With PBEsol, we obtain for GeSi3O8 (P3) a cell parameter a of 5.083 Å, a lattice parameter c of 8.753 Å, a theoretical density of 2.416 g/cm3, an avg. NN distance r$_{NN}$ of 1.626 Å, a minimum first-shell coordination distance d$_{min}$ of Ge of 1.719 Å and a longest Ge bond length in the first coordination shell of 1.738 Å.
With PBE, we obtain for perovskite lanthanum scandate ((001) biaxial strain, ε = +1.2%) a volume per atom of 14 Å³ per atom. In the lab, unstrained LaScO3 (Pnma) shows a volume of 13.31 Å³/atom (diffraction).
Calculations on rhombohedral gallium(II) sulfide (R3m, No. 160) (lattice fixed to that of GaSe) with PET-MAD-S 1.6+D3(BJ) (machine-learned potential) (remark: without LO-TO splitting) yield a highest-frequency Γ mode without LO–TO splitting of 333 1/cm. In the lab, GaS (3-layer polytype, R3m) shows a highest zone-centre phonon of 358.7 cm⁻¹ (nanostructure, Raman).
With rev-vdW-DF2, we obtain for hexagonal MoVP$_2$I$_2$ (P$\bar{6}$m2, No. 187) a volume per atom of 24 Å³ per atom.
Calculations on InGaAlP3 (P3m1) (+2.4% shear strain between [1-100] and [0001]) with PBE yield an avg. NN distance r$_{NN}$ of 2.405 Å, a minimum first-shell coordination distance d$_{min}$ of P of 2.374 Å and a longest P bond length in the first coordination shell of 2.578 Å.
Calculations on Mn3Zn (I4/mmm) with PBE yield a calculated energy gap of 0.0 eV.
Calculations on Ge9Si (I-4m2) (+2.25% shear strain between [001] and [110]) with HSE06 (remark: doubtful: the step to a band edge, which was taken from another method's bands, may not hold here) yield a calculated smallest valence-to-conduction band gap at the same k-point of 0.866 eV.
Calculations on trigonal Pb$_4$Nb$_2$O$_9$ (P$\bar{3}$m1, No. 164) with PBE yield a directionally averaged hole effective mass (harmonic mean) of 1.530 mₑ.
Calculations on tetragonal Sc$_2$TaNbO$_8$ (I$\bar{4}$, No. 82) with r²SCAN yield a cell parameter a of 4.995 Å, a lattice parameter c of 10.49 Å, a theoretical density of 6.242 g/cm3, an avg. NN distance r$_{NN}$ of 1.932 Å, a minimum first-shell coordination distance d$_{min}$ of Ta of 1.890 Å and a longest Ta bond length in the first coordination shell of 1.890 Å.
Calculations on orthorhombic W$_2$Mo (Cmme, No. 67) with EAM (force field) yield a volume per atom of 16 Å³ per atom.
With PBE, we obtain for trigonal W$_2$SeTe$_3$ (P3m1, No. 156) (uniaxial strain ∥ [11$\bar{2}$0]: +1.2%) a calculated smallest valence-to-conduction band gap at the same k-point of 0.799 eV.
With PBE+D3(BJ), we obtain for rhombohedral antimony (R$\bar{3}$m, No. 166) (starting from the P21/m structure) a calculated energy gap of 0.0 eV. In experiments on Sb (amorphous), the band gap is 0.1 eV.
Calculations on Sr2MnAlO6 (P4/mmm) with SevenNet-l3i5 (machine-learned potential) yield a volume per atom of 11 Å³ per atom.
With PBE, we obtain for rhombohedral Fe$_6$TeSe$_5$ (R3, No. 146) (at a pressure of 8 GPa) (remark: doubtful) a lattice parameter c of 17.30 Å, a minimum first-shell coordination distance d$_{min}$ of Te of 2.740 Å and a longest Te bond length in the first coordination shell of 2.741 Å.
With HSE06@PBE, we obtain for cubic Sr$_2$AlBiO$_6$ (Fm$\bar{3}$m, No. 225) (at a pressure of 6 GPa) a calculated smallest valence-to-conduction band gap at the same k-point of 2.329 eV.
With vdW-DF-C09, we obtain for InGa3O6 (Cm) (remark: doubtful) a directionally averaged hole effective mass (harmonic mean) of 0.599 mₑ.